Simulation summary

Calculations on w-InN with PBEsol yield an average volume per atom of 15.5 Å^3/atom. Experimentally, InN (P63mc) has a volume of 15.39 Å³/atom (diffraction).
With PET-MAD-S 1.6 (machine-learned potential), we obtain for AuNa2 (I4/mcm) an average volume per atom of 24.8 Å^3/atom. As measured, it has a volume of 25.31 Å³/atom (diffraction).
With SCAN, we obtain for Si_Sn^0 (4-fold site) in Sn2GeSiO8 (I-4) (24-atom simulation cell, with respect to the elemental phases) (remark: doubtful: it includes the strain energy of another functional's geometry) a formation energy of -0.78 eV.
With HSE06@PBE, we obtain for KH2OBr3 (Pc) a calculated bandgap of 3.49 eV.
With PBEsol, we obtain for Cl_O (next to 4 Ni) in NiAuO2 (P-4m2) (doped with 6.25% chlorine) a density of electronic states g(E) within roughly 0.4 eV on either side of the Fermi level of 0.639 states/eV per atom.
With PBEsol+D3(BJ), we obtain for a freestanding sheet of portlandite CaH2O2 (1-layer) a cleavage energy of 0.66 J/m².
With PBEsol, we obtain for the (11-20) face of InScYN3 (P3m1) (film thickness 6.6 Å) a calculated bandgap of 0.91 eV.
With LDA, we obtain for the (001) face of α-PbO2-type SnO2 (Pbcn) (film thickness 10.5 Å) an IP of 7.48 eV. When SnO2 (P42/mnm) is measured, the ionisation energy is 7.9 eV (valence band maximum relative to vacuum).
With PBE+D3(BJ), we obtain for the (001) surface of GeSiO4 (P21/c) (7.0 Å film) an IP of 7.20 eV.
With LDA, we obtain for the (010) face of diaspore-type HGaO2 (film thickness 7.4 Å) (remark: doubtful: it includes the strain energy of another functional's geometry) a surface energy γ of 1.61 J/m².
Calculations on the (110) face of Nb2TiCN2 (I4mm) (film thickness 4.4 Å) with rev-vdW-DF2 (remark: doubtful: it includes the strain energy of another functional's geometry) yield a surface energy γ of 1.72 J/m².
With PET-OMAD-S (machine-learned potential), we obtain for InPt2As (Pmn2_1) (remark: without LO-TO splitting) a highest Γ-point phonon frequency of 237 1/cm.
Calculations on Au_Cd in wurtzite CdS (P6_3mc) (1 out of 18) with PET-OMat-S (machine-learned potential) yield a substitution energy E_sub of 2.02 eV.
Calculations on PbSc2SnO6 (R3) with r2SCAN yield a D_calc of 6.468 g/cm3, a ⟨dNN⟩ of 2.102 Å, an a of 5.553 Å, a lattice parameter c of 14.76 Å and a mean nearest-neighbour (NN) distance of scandium for a coordination number of 6 of 2.148 Å.
With PBEsol, we obtain for In_Cd (site 3 of 3) in HgCd3S3Se (P3m1) (doped with 16.7% indium) a calculated HOMO-LUMO gap of 0.000 eV.
With LDA, we obtain for a freestanding sheet of BiSbSeS2 (remark: doubtful: it includes the strain energy of another functional's geometry) an enthalpy of mixing from the two-dimensional end members BiSbS3 and BiSbSe3 of the same structure type of -2.909 meV/atom.